We ran DFT (r2SCAN) on orthorhombic potassium niobate (+4.5% shear, axes [001] and [100]) (remark: doubtful: the cells may differ in a second way, such as a distortion that only some of them made, so their differences needn't come from the stated change) and found that its calculated VBM–CBM gap is 2.6 eV.
We ran DFT (LDA) on V$_2$CrTi [P4/mmm] and found that its atomic volume is 13 A^3/atom.
We ran RPA@r²SCAN on GaBN2 [P-6m2] and found that its heat of formation is 0.1 eV/atom.
We ran HSE06+D3 on C$_8$H$_2$Cl$_4$O$_4$ [C2/m] (pressure: 4.5 GPa) and found that its atomic volume is 12 A^3/atom.
When Ta$_5$V$_3$ [P4/mmm] is calculated with PET-OMAD-S (machine-learned potential), the atomic volume is 16 A^3/atom.
We ran DFT (PBEsol) on Ti2Fe2Rh2SiAl [P-4m2] and found that its transverse acoustic velocity v$_T$ in polycrystalline form is 3.108 km/s and its θ$_D$ from the mean sound velocity is 446.9 K.
When WSnS$_4$ [Cm] is calculated with vdW-DF3-opt2, the calculated VBM–CBM gap is 0.0 eV.
We ran DFT (PBEsol) on Mg$_2$LaPt [Cmcm] and found that its atomic volume is 23 A^3/atom.
When C$_6$H$_3$I$_2$NO$_3$ [P$\bar{1}$] is calculated with rVV10, the directionally averaged hole effective mass (harmonic mean) is 1.221 m_e.
When Ta5Mn4Ni [P4/mmm] (+3% biaxial strain in the (001) plane, other dimensions held) is calculated with DFT (r2SCAN), the density of states N(E) averaged over approximately E$_F$ ± 0.2 eV is 0.607 states/eV per atom, the strain energy is 42.35 meV atom⁻¹ and the mean in-plane normal stress in the tension-positive convention is 15.02 GPa.
When ordered Sn$_{0.5}$Si$_{0.5}$Pb$_7$ [R3m] is calculated with DFT (PBEsol), the heat of formation is 0.3 eV/atom.
When YIn$_4$ [P2$_1$/m] is calculated with TM, the density of states N(E) averaged over approximately E$_F$ ± 0.2 eV is 0.405 states/eV per atom.
When In$_2$Ga$_2$B$_4$AsP$_7$ [P1] (26% unlike-species pairs, P1 ordering) is calculated with DFT (r2SCAN) (remark: doubtful: a label or description may not fit the structure that was computed), the E$_{rel}$ (reference: P1 ordering, 32% unlike pairs) is 11.49 meV atom⁻¹.
When W2Mo2CrC5 [Amm2] (-4.5% biaxial strain in the (001) plane, other dimensions held) is calculated with DFT (r2SCAN), the density of states N(E) averaged over approximately E$_F$ ± 0.2 eV is 0.177 states/eV per atom and the mean in-plane normal stress in the tension-positive convention is -53.95 GPa.
We ran DFT (r2SCAN) on Ta$_4$VW$_5$ [P4/mmm] and found that its ρ$_{calc}$ is 17.23 g/cm³, its average nearest-neighbor distance is 2.758 Å, its a is 3.199 Å, its unit-cell parameter c is 15.96 Å and its mean bond length between the V site and its 8 nearest neighbours is 2.706 Å.
We ran hybrid DFT (HSE06) on Pt$_3$Cu$_5$ [P4mm] and found that its density of states N(E) averaged over approximately E$_F$ ± 0.2 eV is 0.324 states/eV per atom.
When PdAu$_2$ [C2/m] (under uniaxial strain of -3.6% in the [010] direction) is calculated with EAM (force field), the atomic volume is 16 A^3/atom.
We ran r²SCAN+rVV10 on CdGeSe [P3m1] and found that its atomic volume is 23 A^3/atom.
When LaY$_2$Ni$_4$Zn$_2$ [C2/m] is calculated with MACE-MPA-0 (machine-learned potential), the compression modulus is 82 GPa.
When Ti$_2$Pd$_4$Ni$_2$B [I4/mmm] is calculated with DFT (r2SCAN), the heat of formation is -0.4 eV/atom.
When CoPt2 [Immm] (spins up-up-down-down) is calculated with PBEsol+SOC, the density of states N(E) averaged over approximately E$_F$ ± 0.4 eV is 1.456 states/eV per atom, the maximum site-projected spin moment is 1.739 μ_B, the highest atom-resolved orbital moment m$_L$ in absolute value is 0.053 μ_B and the energy referenced to the solution from a parallel initial spin alignment is 111.5 meV per Co atom.
We ran hybrid DFT (HSE06) on Cd$_3$Hg$_2$ZnTe$_6$ [Cm] (+1.5% isotropic strain within the (001) plane) and found that its calculated lowest direct bandgap is 0.844 eV.
We ran DFT (r2SCAN) on A-lanthanum oxide and found that its compression modulus is 122 GPa. When it is measured, the bulk modulus is 113 GPa (powder, high-pressure equation of state).
When C$_8$H$_{14}$O$_4$ [P1] (pressure: 1.5 GPa) is calculated with HSE06+D3(BJ), the calculated VBM–CBM gap is 6.7 eV.
We ran DFT (r2SCAN) on AgGaTe$_2$ (silver gallium telluride) [F$\bar{4}$3m] and found that its heat of formation is -0.2 eV/atom. In experiments on AgGaTe2 (I-42d), the formation enthalpy is -140.2 kJ/mol.
When La$_3$Al$_4$Ge$_2$ [C2/m] is calculated with OFR2 (remark: doubtful: it includes the strain energy of another functional's geometry), the heat of formation is -0.7 eV/atom.
We ran r²SCAN+D3(BJ) on AuAsS [Pca21] (+3% biaxial strain in the (001) plane, other dimensions held) (remark: doubtful: two programs disagree under rev-vdW-DF2) and found that its strain energy is 14.04 meV atom⁻¹.
When Gd$_2$Ag$_2$In [P4/mbm] is calculated with hybrid DFT (HSE06), the heat of formation is -0.4 eV/atom.
We ran HSEsol on InGa$_4$AlAs$_6$ [Pmm2] (at the lattice parameters of InGa$_4$AlP$_6$) and found that its calculated lowest direct bandgap is 1.752 eV and its 50th-percentile optical transition energy is 5.093 eV.
We ran DFT (PBEsol) on Gd$_2$CuO$_4$ (gadolinium cuprate) [I4/mmm] and found that its atomic volume is 13 A^3/atom. As measured, it has a volume of 12.85 Å³/atom (diffraction).
We ran HSE06+D3 on C$_2$H$_8$ClN$_5$O [P$\bar{1}$] (pressure: 2 GPa) and found that its calculated VBM–CBM gap is 5.7 eV.
We ran PET-MAD-S 1.6 (machine-learned potential) on Ba$_2$Li$_2$HfS$_5$ [C2/m] and found that its atomic volume is 23 A^3/atom.